Simulation summary

Task: estimate the DFT (PBE) result for a two-dimensional (2D) nanosheet of HfSTe (remark: doubtful).
Answer: electron affinity 4.64 eV

Q: What does DFT (PBE) give for a (010)-oriented surface of Cd$_{3}$ZnSe$_{2}$Te$_{2}$ (Cm, #8) (film thickness 8.9 Å)?
A: The electron affinity is 4.07 eV.

Task: estimate the WC result for a (11$\bar{2}$0)-oriented surface of YAlO$_{3}$ (R$\bar{3}$c, #167) (film thickness 5.3 Å).
Answer: electron affinity 2.09 eV

Task: estimate the DFT (r2SCAN) result for a (100)-oriented surface of Ga$_{5}$P$_{2}$As$_{2}$Sb (Imm2, #44) (film thickness 8.0 Å).
Answer: electron affinity 4.01 eV

Q: What does PBE+D3(BJ) give for a sheet of ZrNBr (Pmmn) (3 layers)?
A: The electron affinity is 4.57 eV.

Q: What does PW91 give for the orthorhombic Ba₆SiGeI₄ (010) surface (Fdd2, No. 43) (thickness t = 3.6 Å)?
A: The electron affinity is 1.00 eV.

Task: estimate the DFT (r2SCAN) result for a (11$\bar{2}$0)-oriented surface of ordered AlP$_{0.5}$As$_{0.5}$ (R3m, #160) (film thickness 7.9 Å).
Answer: electron affinity 4.29 eV

Task: estimate the HSE06@PBE result for the (100) surface of SrAgSF (P4/nmm) (8.1 Å film).
Answer: electron affinity 2.71 eV

Task: estimate the DFT (PBEsol) result for the (010) surface of brookite TiO2 (Pbca) (9.3 Å film).
Answer: electron affinity 5.35 eV
In experiments on TiO2 (phase not stated), the electron affinity is 4.1 eV.

Task: estimate the DFT (PBEsol) result for the (110) surface of InBi (F-43m) (4.7 Å film).
Answer: electron affinity 3.69 eV

Task: estimate the PBE+D4 result for a (101)-oriented surface of Bi$_{2}$O$_{2}$Te (I4/mmm, #139) (film thickness 3.8 Å).
Answer: electron affinity 3.58 eV

Task: estimate the rev-vdW-DF2 result for a two-dimensional (2D) nanosheet of SiP (C2/m, #12) (1 monolayer).
Answer: electron affinity 4.20 eV

Task: estimate the DFT-LDA result for a two-dimensional (2D) nanosheet of orthorhombic GeS (2L).
Answer: electron affinity 3.60 eV
In experiments on GeS (Pnma), the electron affinity is 4.11 eV (photoemission ionisation energy minus band gap).

Task: estimate the DFT-LDA result for a (10$\bar{1}$1) surface slab of Te (ca. 10 Å thick, outermost tellurium exchanged for selenium).
Answer: electron affinity 4.95 eV

Q: What does HSE06@PBE give for a (110)-oriented surface of ordered Ge$_{0.5}$Si$_{0.5}$O$_{2}$ (C222$_{1}$, #20) (film thickness 10.0 Å)?
A: The electron affinity is 3.77 eV.

Task: estimate the DFT-LDA result for a two-dimensional (2D) nanosheet of 2H-MoTe$_{2}$ (2L).
Answer: electron affinity 4.12 eV
In the lab, MoTe2 (P63/mmc) shows an electron affinity of 4.14 eV (film, 5.6 nm, UPS valence edge combined with the Tauc gap).

Q: What does HSE06+D3(BJ) give for a (100)-oriented surface of Cu$_{2}$CdTiS$_{4}$ (I$\bar{4}$2m, #121) (film thickness 13.6 Å)?
A: The electron affinity is 5.65 eV.

Task: estimate the HSE06@PBE result for the (001) surface of Pb2SeTe (P-1) (14.5 Å film).
Answer: electron affinity 3.42 eV

Task: estimate the DFT (PBEsol) result for a (11$\bar{2}$0)-oriented surface of Cu$_{2}$ZrWO$_{6}$ (R$\bar{3}$, #148) (film thickness 10.4 Å).
Answer: electron affinity 4.72 eV

Task: estimate the PBE+D3(BJ) result for a (11$\bar{2}$0)-oriented surface of Cs$_{2}$O (R$\bar{3}$m, #166) (film thickness 6.4 Å).
Answer: electron affinity 1.63 eV
As measured, Cs2O (R-3m) has an electron affinity of 0.6 eV (n-type).

Q: What does DFT-LDA give for a (110)-oriented surface of zinc-blende ZnS (film thickness 9.6 Å)?
A: The electron affinity is 4.14 eV.
In experiments on the (110) surface of ZnS (F-43m), the electron affinity is 3.8 eV ((110) face, photoemission ionisation energy minus band gap).

Q: What does rev-vdW-DF2 give for the (11-20) surface of CdZn4Se5 (R3m) (4.1 Å film)?
A: The electron affinity is 3.81 eV.

Q: What does LAK give for a (11$\bar{2}$0) surface slab of ordered Cd$_{0.5}$Hg$_{0.5}$Te (thickness ≈ 9 Å, indexed as {110} in the underlying cubic cell)?
A: The electron affinity is 3.93 eV.

Q: What does DFT (PBEsol) give for a sheet of ZrSnS4 (P2/m) (2 layers)?
A: The electron affinity is 6.43 eV.